compound  space group  case  lab value  theory  result
Al3PAs2  Imm2  -  -  HSE06  computed minimum direct energy gap 2.294 eV
LiBiO3  C2/c  on the lattice of LiNbO3  unstrained LiBiO3 (Pccn): optical gap = 1.7 eV (diffuse reflectance)  PBE0@PBE  computed minimum direct energy gap 3.671 eV
hafnium titanate  P4̄m2  at p = 12 GPa  -  HSE06  computed minimum direct energy gap 4.087 eV
W2MoS4Se2  -  sheet, +3% biaxial strain in its plane  -  LDA  computed minimum direct energy gap 1.491 eV
NaLiNb2O6  R3  -3% uniaxial strain along [0001]  -  PBE  computed minimum direct energy gap 3.214 eV
Br1 Ga2 P1  R3m  -  -  HSE06@PBE  computed minimum direct energy gap 1.962 eV
InGa4AlN6  Cm  +2% uniaxial strain along [100]  -  LDA  computed minimum direct energy gap 1.609 eV
O9 Pb3 Sn1 Ti2  Cm  +1% [010] uniaxial strain  -  r2SCAN+SOC  computed minimum direct energy gap 2.926 eV
hexagonal gallium phosphide  -  -  GaP (P63mc): band gap = 2.19 eV (nanostructure, film, 10 K, photoluminescence excitation)  LDA  computed minimum direct energy gap 1.116 eV
Ga2AlP2As  P3m1  at 2 GPa  -  GW (G₀W₀@PBE)  computed minimum direct energy gap 2.381 eV
potassium antimonide  P6₃/mmc  +1% biaxial strain parallel to (0001)  unstrained K3Sb (α, P63/mmc): band gap = 1.1 eV  HSE06@PBE  computed minimum direct energy gap 0.958 eV
nickel phosphorus trisulfide  C2/m  -1% biaxial strain parallel to (001)  unstrained NiPS3 (monoclinic, C2/m): band gap = 1.6 eV (approximate)  rev-vdW-DF2  computed minimum direct energy gap 0.604 eV
Ge1 Si1  Cm  +1.5% [100] uniaxial strain  -  PBEsol  computed minimum direct energy gap 0.262 eV
Ga1 In2 P3  I4̄m2  -  -  HSE06  computed minimum direct energy gap 1.702 eV
C2 Ga1 Nb1  P6₃mc  -  -  PBEsol  computed minimum direct energy gap 0.582 eV
Al1 N3 Sc1 Y1  P3m1  (0001) plane strained biaxially by +1.5%, remaining dimensions unchanged  -  GW (G₀W₀@PBE)  computed minimum direct energy gap 2.393 eV
MgZnO2  P-4m2  +1.2% biaxial strain in the (100) plane  MgZnO2 (alloy, P63mc): band gap = 4.5 eV (film)  GW (G₀W₀@PBE)  computed minimum direct energy gap 3.460 eV
yttrium orthoaluminate  R3̄c  initially R3c  -  HSE03  computed minimum direct energy gap 6.621 eV; total energy with respect to the R3̄c structure 0.00 meV/atom
Se1 Te1 Zn2  P3m1  sheared by +3% between the [112̄0] and [11̄00] axes  unstrained ZnSe0.5Te0.5 (alloy, F-43m): band gap = 2.3 eV  HSE06@PBE  computed minimum direct energy gap 1.124 eV
K3 Na1 S2  Fd3̄m  at the lattice parameters of NaAg₃S₂  -  HSE06@PBE  computed minimum direct energy gap 2.210 eV
CsLiPb2Br6  P4/mmm  -  -  HSE06@PBE  computed minimum direct energy gap 2.175 eV
Cd1 Mg1 O4 Zn2  Pm  +1% biaxial strain parallel to (100)  -  HSE06@PBE  computed minimum direct energy gap 2.318 eV
InGaB2N4  P-42m  -  -  HSE06  computed minimum direct energy gap 3.063 eV
Pt1 S4 Sn1  P2/m  -  -  GW (G₀W₀@PBE)  computed minimum direct energy gap 1.728 eV